formula & space group & case & method & result & measured \\
\hline
cadmium mercury zinc sulfide (CdHg2ZnS4) & Amm2 & biaxially strained by +1.5% in the (100) plane & DFT-PBEsol & length of lattice vector a 3.987 angstrom; unit-cell parameter b 8.251 angstrom; unit-cell edge length c 11.67 angstrom; crystal density 6.119 g cm⁻³; mean nearest-neighbour (NN) spacing 2.444 angstrom; shortest center-to-vertex distance in the S coordination polyhedron 2.363 angstrom & - \\
nickel zirconium titanium oxide (Ni2ZrTiO6) & R3 & - & DFT-PBE & length of lattice vector a 5.218 angstrom; unit-cell edge length c 13.85 angstrom; crystal density 5.375 g cm⁻³; mean nearest-neighbour (NN) spacing 1.981 angstrom & - \\
SnGe3Se4 & Pm & uniaxial strain ε = +1% along [100] & rev-vdW-DF2 & length of lattice vector a 4.481 angstrom; unit-cell parameter b 3.941 angstrom; unit-cell edge length c 11.16 angstrom; crystal density 5.498 g cm⁻³; mean nearest-neighbour (NN) spacing 2.616 angstrom; shortest center-to-vertex distance in the Sn coordination polyhedron 2.783 angstrom & - \\
magnesium chromium nickel oxide (MgCr3Ni4O12) & Im-3 & - & PBE+U & length of lattice vector a 7.318 angstrom & - \\
rubidium gallium manganese oxide (RbGaMnO4) & Imm2 & - & PBE+U & length of lattice vector a 5.625 angstrom; unit-cell parameter b 8.991 angstrom; unit-cell edge length c 10.20 angstrom & - \\
Mg3MnNi2 intermetallic & Fd-3m & - & DFT-PBE & length of lattice vector a 11.45 angstrom & a = 11.484 Å (X-ray powder diffraction) \\
InB2N3 & Cmc21 & biaxially strained by -0.75% in the (100) plane & DFT-PBEsol & length of lattice vector a 2.787 angstrom; unit-cell parameter b 16.04 angstrom; unit-cell edge length c 4.391 angstrom; crystal density 6.040 g cm⁻³; mean nearest-neighbour (NN) spacing 1.657 angstrom; shortest center-to-vertex distance in the In coordination polyhedron 2.102 angstrom & - \\
Ag2ZnSnS4 & Pmn21 & - & DFT-PBEsol & length of lattice vector a 7.692 angstrom; unit-cell parameter b 7.033 angstrom; unit-cell edge length c 6.578 angstrom; crystal density 4.928 g cm⁻³; mean nearest-neighbour (NN) spacing 2.374 angstrom; minimum pair distance r_min around Sn sites 2.409 angstrom & Ag2ZnSnS4 (pirquitasite, I-4): density 4.822 g/cm³ (X-ray density, natural mineral) \\
gallium aluminum nitride (GaAl3N4) & Cm & - & DFT-r2SCAN & length of lattice vector a 11.44 angstrom; unit-cell parameter b 3.125 angstrom; unit-cell edge length c 5.410 angstrom; crystal density 4.029 g cm⁻³; mean nearest-neighbour (NN) spacing 1.894 angstrom; conventional unit cell angle β 118.2 degrees & - \\
ScIn3N4 & Pm-3m & -1.2% uniaxial strain along [111] & DFT-PBE & length of lattice vector a 4.657 angstrom; crystal density 7.325 g cm⁻³; mean nearest-neighbour (NN) spacing 2.329 angstrom; shortest center-to-vertex distance in the In coordination polyhedron 2.329 angstrom; distance from indium to the furthest atom in its first coordination sphere 2.329 angstrom; average transverse strain 0.242 % & - \\
SnGe4Te5 & Cm & uniaxial strain ε = -1.2% along [100] & DFT-PBEsol & length of lattice vector a 7.350 angstrom; unit-cell parameter b 4.212 angstrom; crystal density 6.461 g cm⁻³; shortest center-to-vertex distance in the Te coordination polyhedron 2.834 angstrom & - \\
barium zirconium molybdenum oxide (Ba2ZrMoO6) & Fm-3m & uniaxial strain ε = -3.6% along [111] & DFT-PBEsol & length of lattice vector a 8.174 angstrom; crystal density 6.794 g cm⁻³; mean nearest-neighbour (NN) spacing 2.170 angstrom; shortest center-to-vertex distance in the Zr coordination polyhedron 2.094 angstrom; distance from zirconium to the furthest atom in its first coordination sphere 2.094 angstrom; average transverse strain 1.121 % & - \\
PtZnAl4 & I422 & - & DFT (LDA) & length of lattice vector a 6.126 angstrom; unit-cell edge length c 4.967 angstrom; crystal density 6.564 g cm⁻³; mean nearest-neighbour (NN) spacing 2.584 angstrom; shortest center-to-vertex distance in the Zn coordination polyhedron 2.483 angstrom; distance from zinc to the furthest atom in its first coordination sphere 2.634 angstrom & - \\
niobium oxide (Nb2O5) & Pmm2 & biaxially strained by -0.5% in the (010) plane & DFT-PBEsol & length of lattice vector a 3.789 angstrom; unit-cell parameter b 7.338 angstrom; unit-cell edge length c 6.153 angstrom; crystal density 5.160 g cm⁻³; mean nearest-neighbour (NN) spacing 1.913 angstrom; shortest center-to-vertex distance in the Nb coordination polyhedron 1.880 angstrom & unstrained Nb2O5 (phase not stated): density 4.6 g/cm³ (given as specific gravity) \\
GaIn2NAs2 & P3m1 & at 4.5 gigapascals & DFT-PBE & length of lattice vector a 3.896 angstrom; unit-cell edge length c 9.949 angstrom; crystal density 5.882 g cm⁻³; mean nearest-neighbour (NN) spacing 2.351 angstrom & - \\
bismuth antimonide (BiSb) & P4/mmm & - & DFT-PBEsol & length of lattice vector a 3.157 angstrom; unit-cell edge length c 6.280 angstrom; crystal density 8.773 g cm⁻³; mean nearest-neighbour (NN) spacing 3.140 angstrom & BiSb (R-3m): density 8.392 g/cm³ (284.15 K, specific gravity of Bi-Sb alloy) \\
MoCoS2Se2 & - & ultrathin sheet & DFT-PBE & length of lattice vector a 3.143 angstrom; unit-cell parameter b 5.829 angstrom; mean nearest-neighbour (NN) spacing 2.348 angstrom; separation of the outermost nuclei along the surface normal 3.192 angstrom; shortest center-to-vertex distance in the Co coordination polyhedron 2.260 angstrom; distance from cobalt to the furthest atom in its first coordination sphere 2.467 angstrom & - \\
barium strontium titanium oxide (BaSrTi2O6) & Fm-3m & - & DFT (LDA) & length of lattice vector a 7.812 angstrom; crystal density 5.806 g cm⁻³; mean nearest-neighbour (NN) spacing 2.115 angstrom; shortest center-to-vertex distance in the Ti coordination polyhedron 1.953 angstrom; distance from titanium to the furthest atom in its first coordination sphere 1.953 angstrom & - \\
Si5C2Ge2Sn & R3m & - & DFT-r2SCAN & length of lattice vector a 3.631 angstrom; unit-cell edge length c 46.08 angstrom; crystal density 4.056 g cm⁻³; mean nearest-neighbour (NN) spacing 2.126 angstrom & - \\
magnesium titanium oxide (MgTiO3) & C2/m & - & DFT-PBEsol & length of lattice vector a 11.16 angstrom; unit-cell parameter b 2.937 angstrom; unit-cell edge length c 6.559 angstrom; crystal density 3.833 g cm⁻³; mean nearest-neighbour (NN) spacing 1.894 angstrom; conventional unit cell angle β 104.5 degrees & MgTiO3 (R-3): density 3.89 g/cm³ \\
MoSeTe & P21/m & biaxially strained by -0.8% in the (001) plane & PBE+D3(BJ) & length of lattice vector a 6.239 angstrom; unit-cell parameter b 3.258 angstrom; unit-cell edge length c 13.30 angstrom; crystal density 7.530 g cm⁻³; mean nearest-neighbour (NN) spacing 2.601 angstrom; shortest center-to-vertex distance in the Mo coordination polyhedron 2.495 angstrom & - \\
Mg3Cr6Pt5Cd intermetallic & R3m & - & DFT-PBE & length of lattice vector a 4.328 angstrom; unit-cell edge length c 53.15 angstrom & - \\
Pt2Ti2GeSi & Pmn21 & uniaxial strain ε = -0.5% along [010] & DFT-r2SCAN & length of lattice vector a 3.842 angstrom; unit-cell parameter b 6.367 angstrom; unit-cell edge length c 7.436 angstrom; crystal density 10.71 g cm⁻³; mean nearest-neighbour (NN) spacing 2.493 angstrom; shortest center-to-vertex distance in the Ti coordination polyhedron 2.644 angstrom & - \\
matlockite-type BaFBr & - & uniaxial strain ε = +1.2% along [110] & DFT-PBEsol & length of lattice vector a 4.481 angstrom; unit-cell edge length c 7.328 angstrom; crystal density 5.332 g cm⁻³; mean nearest-neighbour (NN) spacing 2.881 angstrom; shortest center-to-vertex distance in the F coordination polyhedron 2.644 angstrom; distance from fluorine to the furthest atom in its first coordination sphere 2.644 angstrom & unstrained BaFBr (P4/nmm): a = 4.508 Å, density 4.96 g/cm³ (291 K) \\